DFT results

Compound, Symmetry, Case, measured, Functional, Remark, Result
ordered In0.25Ga0.75Sb, Amm2, -, -, PET-OMat-S (machine-learned potential), -, energy of formation -0.12 eV/atom
ferroelectric NaNO2, -, -, "a = 3.642, b = 5.375, c = 5.653 Å (diffraction, on the paper's own axes), density = 2.168 g/cm³ (body-centered orthorhombic)", r²SCAN, -, lattice constant a 3.457 Å; lattice constant b 5.383 Å; lattice constant c 5.498 Å; density 2.240 g/cm³; mean distance to the nearest neighbour 1.555 Å; shortest distance between two atoms 1.266 Å
cubic TiH2(110) slab, -, 4.7 Å film, -, PBE, -, density of states within about 0.2 eV of the Fermi level 0.576 states/eV per atom
Ge2Si3C3Sn2, P3m1, "neutral lithium interstitial (Li(i)), 30-atom cell, from the pure elements", -, r²SCAN+rVV10, doubtful: it includes the strain energy of another functional's geometry, defect formation energy 0.76 eV
ordered Ga0.5Al1.5O3(11-20) slab, R-3, 7.3 Å film, -, PBE+D3(BJ), -, ionization energy 7.30 eV
Sr2MnO4, -, "(001) film, about 12 Å thick, with Ba for the outermost Sr", -, PBE, -, net moment 0.43 μB/atom
W2MoSi6, Fmmm, "(001) surface, 20.4 Å film", -, PBE, -, work function 4.27 eV
PdNiGe, P4/nmm, "(001) surface, 18.6 Å film", -, r²SCAN, -, work function 4.39 eV